DFT results

crystal	symmetry	functional	lowest Γ-point optical phonon frequency (PBEsol, negative if imaginary) [cm^-1]	PBEsol maximum zone-center phonon frequency without the nonanalytic term [cm^-1]	PBEsol-calculated frequency of the lowest-lying cell-doubling phonon (negative for an unstable mode) [cm^-1]	PBEsol frequency of the most unstable phonon mode (negative, or 0 if no mode is unstable) [cm^-1]	maximum phonon frequency (PBEsol) [cm^-1]	measured
Ra7SrO8	P4/mmm	PBEsol, harmonic	-93	431	-93	-93	452	-
cadmium hydroxide (Cd(OH)₂)	P31m	PBEsol, harmonic	35	3606	-34	-34	3606	Cd(OH)2 (P-3m1): highest zone-centre phonon 3607 cm⁻¹ (powder, infrared absorption)